cubic perovskite KCdF3
functional: SevenNet-0 (machine-learned potential)
GH: 19.88 GPa
isotropic Young's modulus in the Voigt–Reuss–Hill (VRH) scheme: 53.05 GPa
C11: 102.3 GPa
C12: 28.97 GPa
C44: 12.87 GPa
Hill-averaged Poisson ratio: 0.334

rock-salt HfN
functional: MACE-MPA-0 (machine-learned potential)
GH: 128.6 GPa
isotropic Young's modulus in the Voigt–Reuss–Hill (VRH) scheme: 335.1 GPa
C11: 505.8 GPa
C12: 172.2 GPa
C44: 107.9 GPa
Hill-averaged Poisson ratio: 0.303
expt.: shear modulus = 141 GPa (isotropic average), Young's modulus = 530 GPa (fcc), C11 = 679 GPa (rock salt), C12 = 119 GPa (295 K, neutron scattering), C44 = 150 GPa (295 K, neutron scattering), Poisson's ratio = 0.28 (sound velocity)

orthorhombic Mg3SeTe2 [No. 44]
functional: PET-MAD-S 1.6 (machine-learned potential)
GH: 14.83 GPa
isotropic Young's modulus in the Voigt–Reuss–Hill (VRH) scheme: 39.50 GPa
Hill-averaged Poisson ratio: 0.332
isotropic aggregate VP: 4.033 km/s
vt (polycrystal): 2.023 km/s
elastic-constant Debye temperature TD: 214.8 K

CuGaAsF [I212121]
functional: PET-MAD-S 1.6 (machine-learned potential)
GH: 19.35 GPa
isotropic Young's modulus in the Voigt–Reuss–Hill (VRH) scheme: 43.42 GPa

trigonal Tl2Ga2Se3Te [No. 156]
functional: PET-OMAD-S+D3(BJ) (machine-learned potential)
GH: 18.55 GPa
isotropic Young's modulus in the Voigt–Reuss–Hill (VRH) scheme: 47.55 GPa
C11: 70.96 GPa
C12: 26.21 GPa
C13: 17.04 GPa
C33: 65.48 GPa

trigonal B2NAs [No. 156]
functional: PET-OMat-S (machine-learned potential)
GH: 76.45 GPa
isotropic Young's modulus in the Voigt–Reuss–Hill (VRH) scheme: 199.8 GPa
C11: 229.5 GPa
C12: 145.8 GPa
C13: 89.66 GPa
C33: 481.8 GPa

tetragonal Sr2HfZrO6 [No. 123], at p = 6 GPa
functional: PET-OMat-S (machine-learned potential)
GH: 100.3 GPa
isotropic Young's modulus in the Voigt–Reuss–Hill (VRH) scheme: 254.4 GPa
C11: 309.6 GPa
C12: 151.9 GPa
C13: 87.40 GPa
C33: 374.3 GPa

rhombohedral Sn2SSe [No. 166], cell parameters taken from Ge2SSe
functional: PBE
GH: 31.79 GPa
isotropic Young's modulus in the Voigt–Reuss–Hill (VRH) scheme: 87.07 GPa
C11: 156.4 GPa
C12: 71.72 GPa
C13: 106.7 GPa
C33: 116.4 GPa

bcc W
functional: SevenNet-0 (machine-learned potential)
GH: 31.35 GPa
isotropic Young's modulus in the Voigt–Reuss–Hill (VRH) scheme: 90.88 GPa
C11: 366.9 GPa
C12: 267.1 GPa
C44: 22.75 GPa
expt.: shear modulus = 161 GPa (bcc), Young's modulus = 407 GPa (wire), C11 = 522.4 GPa (bcc, 298 K), C12 = 206 GPa (single crystal), C44 = 161 GPa (single crystal, 293 K)

Sr3CdF8 [Pm-3m]
functional: PET-MAD-S 1.6 (machine-learned potential)
GH: 31.62 GPa
isotropic Young's modulus in the Voigt–Reuss–Hill (VRH) scheme: 83.92 GPa
C11: 135.7 GPa
C12: 53.49 GPa
C44: 26.50 GPa
Hill-averaged Poisson ratio: 0.327

cubic Co4TiAl3 [No. 229]
functional: PET-OMat-S (machine-learned potential)
GH: 70.08 GPa
isotropic Young's modulus in the Voigt–Reuss–Hill (VRH) scheme: 185.1 GPa
C11: 217.3 GPa
C12: 148.8 GPa
C44: 112.7 GPa

tetragonal Ga3Ge2 [No. 127]
functional: PET-OMat-S (machine-learned potential)
GH: 17.06 GPa
isotropic Young's modulus in the Voigt–Reuss–Hill (VRH) scheme: 46.07 GPa
C11: 81.59 GPa
C12: 53.73 GPa
C13: 39.36 GPa
C33: 54.08 GPa